Simulation summary

| compound | space group | case | functional | remark | result | measured |
|---|---|---|---|---|---|---|
| cubic ZnAl2S4 | Fd-3m, No. 227 | Vac_Al^×, 28-atom simulation cell, with respect to the elemental phases | optB88-vdW | doubtful: it includes the strain energy of another functional's geometry | formation energy 6.34 eV | - |
| rhombohedral AgP2BiSe6 | R-3, No. 148 | - | r²SCAN+D3(BJ) | - | lattice constant a 6.662 Å; lattice constant c 39.96 Å; density 5.530 g/cm³; mean distance to the nearest neighbour 2.325 Å; mean spacing of the layers 6.660 Å | a = 6.644, c = 39.636 Å (powder X-ray diffraction) |
| monoclinic KO3Cl (010) | - | 8.4 Å thin film | HSE06@PBE | - | calculated smallest direct gap 6.926 eV | bulk KO3Cl (P21/m): band gap = 8.0 eV (reflection and photoemission yield spectra) |
| θ-Al2O3 | C2/m | - | RPBE | doubtful: it includes the strain energy of another functional's geometry | formation energy -2.82 eV/atom | Al2O3 (alpha, R-3c): formation enthalpy = -400 kcal/mol (298 K) |
| orthorhombic Pb2Si (010) | Imm2, No. 44 | 20.8 Å thin film | DFT (LDA) | doubtful: the cells may differ in a second way, such as a distortion that only some of them made, so their differences needn't come from the stated change | work function 4.02 eV | - |
| CsRbTl2Bi4O8 | C2 | - | DFT (LDA) | doubtful: it relaxed to a cell whose proportions differ from the given one's by over 8% | formation energy -1.17 eV/atom | - |
| MoN | P63/mmc | - | vdW-DF-cx | doubtful: it includes the strain energy of another functional's geometry | formation energy -0.83 eV/atom | MoN (phase not stated): formation enthalpy = -17 kcal/mol |
| orthorhombic ordered Ge0.25Si0.75 | Pmma, No. 51 | Ga_Si (site 3 of 3), 1 out of 24 | DFT (LDA) | doubtful: it includes the strain energy of another functional's geometry | substitution energy 0.64 eV | - |
| MoAlB MAB phase | Cmcm | neutral Al vacancy, 30-atom cell | DFT (r2SCAN) | - | largest shift of a host atom 0.229 Å | - |
| monoclinic BiSb3Te6 | Cm, No. 8 | Vac_Te^× (site 4 of 6), 30-atom simulation cell, with respect to the elemental phases | MS2 | doubtful: it includes the strain energy of another functional's geometry | formation energy 1.42 eV | - |
| trigonal NbRu3Al2 (10-10) | P-3m1, No. 164 | 11.3 Å thin film | DFT-PBE | - | work function 4.37 eV | - |
| Ti3Pb | - | (0001)-cut slab, ca. 10 Å thick, outermost lead exchanged for aluminum | DFT-PBEsol | - | work function 4.33 eV | - |
| KFeCl4 | P21/c | neutral Cl vacancy (site 2 of 4), 24-atom cell, from the pure elements | DFT (LDA) | doubtful: it includes the strain energy of another functional's geometry | formation energy 1.82 eV | - |
| MnFe2Ni | P4/mmm | - | PET-OMat-S (machine-learned potential) | - | volume 11.1 Å³/atom | - |
| Al5InP5As | R3 | - | GFN1-xTB (tight binding) | - | volume 22.2 Å³/atom | - |
| trigonal NbWMo2S8 | P3m1, No. 156 | Vac_Mo^× (site 1 of 2), 36-atom simulation cell, with respect to the elemental phases | DFT (LDA) | doubtful: it includes the strain energy of another functional's geometry | formation energy 7.05 eV | - |
| monoclinic Ti2BC (010) | P21/m, No. 11 | 9.1 Å thin film | PET-OMat-S (machine-learned potential) | - | surface energy 3.22 J/m2 | - |
| triclinic In2GaSe3 | P1, No. 1 | isolated sheet, layer number N = 1 | r²SCAN+D3(BJ) | - | ionization potential 6.17 eV | - |
| fluorite-type TiH2 (111) | - | 10.2 Å thin film | optB88-vdW | - | surface energy 1.50 J/m2 | - |
| ZrMoN2 | P-6m2 | Cl substituting for N, 1 in 18 | DFT-PBE | - | substitution energy 3.37 eV | - |
| CuPt-ordered In0.5Ga0.5Sb (11-20) | - | 6.7 Å thin film | DFT-PBEsol | - | mean distance to the nearest neighbour 2.695 Å; distance between the film's outermost nuclei 5.182 Å; shortest distance between two atoms 2.636 Å | - |
| 1T-HfS2 | P-3m1 | Lu substituting for Hf, under +3% of biaxial strain in the (0001) plane, 1 in 9 | revPBE | doubtful: it includes the strain energy of another functional's geometry | substitution energy 0.56 eV | - |
| C40 TaSi2 (0001) | P6222, No. 180 | 8.7 Å thin film | DFT-PBEsol | - | work function 4.26 eV | TaSi2 (P6222): work function = 4.71 eV (298 K) |
| trigonal Ga2AlN3 (11-20) | P3m1, No. 156 | 9.5 Å thin film | DFT-PBEsol | - | calculated band gap 1.88 eV | Ga2AlN3 (alloy, P63mc): band gap = 4.09 eV (film, photoluminescence peak) |
| Ru (0001) | - | 6.4 Å thin film | DFT-PBE | - | density of states within about 0.2 eV of the Fermi level 0.953 states/eV per atom | - |
| SnSi2CGe2 | P3m1 | (11-20) surface, 7.6 Å film | DFT-PBEsol | - | mean distance to the nearest neighbour 2.175 Å; distance between the film's outermost nuclei 6.915 Å; shortest distance between two atoms 1.784 Å | - |
| Zr5Al2C3 | C2/m | Ti substituting for Zr (site 3 of 3), 1 in 15 | DFT-PBEsol | - | substitution energy 0.16 eV | - |
| V2Cl | C222 | (001) surface, 17.2 Å film | DFT-PBE | - | mean distance to the nearest neighbour 2.396 Å; distance between the film's outermost nuclei 15.31 Å; shortest distance between two atoms 2.380 Å | - |
| monoclinic BaPSe3 (010) | P21/c, No. 14 | 16.3 Å thin film | hybrid DFT (HSE06) | - | work function 4.49 eV | - |
| trigonal MoSnSi (0001) | P3212, No. 153 | 4.7 Å thin film | DFT-PBEsol | - | work function 4.36 eV | - |
| orthorhombic HfZr2TiS8 | Amm2, No. 38 | - | optB86b-vdW | - | calculated smallest direct gap 1.092 eV | - |
| rhombohedral GeSb2Se4 | R3m, No. 160 | - | HSEsol | - | calculated band gap 0.39 eV | - |